| compound | symmetry | case | functional | remark | result | experiment |
|---|---|---|---|---|---|---|
| hexagonal Sc₃PdGa₅ | P-62m, No. 189 | Pb incorporated on the Ga sublattice (12-fold site), 6.67% Pb | DFT (r2SCAN) | - | unit-cell edge length a 6.708 Å; lattice parameter c 4.120 Å; doped-site bond distance d_avg, averaged over the 12 nearest neighbours 2.993 Å; ΔV/V (per-atom volumes) 2.505 % | - |
| Y3AsS2 | P-3m1 | - | DFT (r2SCAN) | - | unit-cell edge length a 3.987 Å; lattice parameter c 9.721 Å; density 5.036 g/cm³; mean nearest-neighbour distance 2.807 Å; minimum interatomic distance 2.787 Å | - |
| tetragonal Ba₂SrMgO | P4/mmm, No. 123 | Ca incorporated on the Ba sublattice, 1 in 12 | DFT (r2SCAN) | - | unit-cell edge length a 5.641 Å; lattice parameter c 5.143 Å; doped-site bond distance d_avg, averaged over the 2 nearest neighbours 2.453 Å; ΔV/V (per-atom volumes) -1.825 % | - |
| chalcopyrite silver aluminum telluride | - | - | DFT (r2SCAN) | - | unit-cell edge length a 6.378 Å; lattice parameter c 12.09 Å | a = 6.29, c = 11.83 Å (experiment) |
| tetragonal CrCo₈ | I4/mmm, No. 139 | Rh incorporated on the Co sublattice (next to 11 Co and 1 Cr), 1 in 24 | DFT (r2SCAN) | doubtful | unit-cell edge length a 7.539 Å; lattice parameter c 3.542 Å; doped-site bond distance d_avg, averaged over the 12 nearest neighbours 2.530 Å; ΔV/V (per-atom volumes) 1.350 % | - |
| hexagonal WSSe | P-6m2, No. 187 | Fe incorporated on the W sublattice (next to 6 S), 1 in 8 | r2SCAN+D3(BJ) | - | unit-cell edge length a 3.241 Å; lattice parameter c 12.64 Å; doped-site bond distance d_avg, averaged over the 6 nearest neighbours 2.375 Å; ΔV/V (per-atom volumes) -0.221 % | - |
| hexagonal LiBeAs | P6₃mc, No. 186 | - | DFT (r2SCAN) | - | unit-cell edge length a 3.854 Å; lattice parameter c 6.244 Å | - |
| Cu2HfTe3 | P-1 | - | DFT (r2SCAN) | - | unit-cell edge length a 4.081 Å; unit-cell parameter b 7.310 Å; lattice parameter c 10.39 Å | - |
| rhombohedral silver phosphate (Ag₃PO₄) | R3c, No. 161 | - | DFT (r2SCAN) | - | unit-cell edge length a 8.511 Å; lattice parameter c 10.46 Å | - |
| rhombohedral PbTl₂OsO₆ | R-3, No. 148 | - | DFT-PBEsol | - | unit-cell edge length a 6.129 Å; lattice parameter c 13.72 Å | - |
| Ga2O3 | R3m | Si substituting for Ga (5-fold site), 1 in 14 | DFT (r2SCAN) | - | unit-cell edge length a 3.153 Å; lattice parameter c 17.76 Å; doped-site bond distance d_avg, averaged over the 5 nearest neighbours 1.741 Å; ΔV/V (per-atom volumes) -0.632 % | - |
| Mg2Si | Fm-3m | Zr substituting for Mg, 6.25% Zr | DFT (r2SCAN) | - | unit-cell edge length a 6.344 Å; doped-site bond distance d_avg, averaged over the 4 nearest neighbours 2.724 Å; ΔV/V (per-atom volumes) 0.275 % | - |
| orthorhombic Pd₃Bi | Pmma, No. 51 | - | DFT (r2SCAN) | - | unit-cell edge length a 9.476 Å; unit-cell parameter b 5.801 Å; lattice parameter c 5.027 Å; density 12.70 g/cm³; mean nearest-neighbour distance 2.867 Å; minimum interatomic distance 2.850 Å | a = 9.393, b = 5.752, c = 4.954 Å (cell quoted from ICSD entry 58839, on the paper's own axes) |
| triclinic Cs₂SbSnH | P-1, No. 2 | Si incorporated on the Sb sublattice, 1 in 6 | DFT-PBEsol | - | unit-cell edge length a 4.480 Å; unit-cell parameter b 7.322 Å; lattice parameter c 11.48 Å; doped-site bond distance d_avg, averaged over the 2 nearest neighbours 2.671 Å; ΔV/V (per-atom volumes) -1.076 % | - |
| cubic IrPtCuAl | F-43m, No. 216 | Pd incorporated on the Pt sublattice, 1 in 8 | DFT (r2SCAN) | - | unit-cell edge length a 5.984 Å; doped-site bond distance d_avg, averaged over the 8 nearest neighbours 2.583 Å; ΔV/V (per-atom volumes) -0.066 % | - |
| monoclinic HgZnSeTe | Pm, No. 6 | - | DFT (r2SCAN) | - | unit-cell edge length a 7.522 Å; unit-cell parameter b 4.325 Å; lattice parameter c 10.63 Å | - |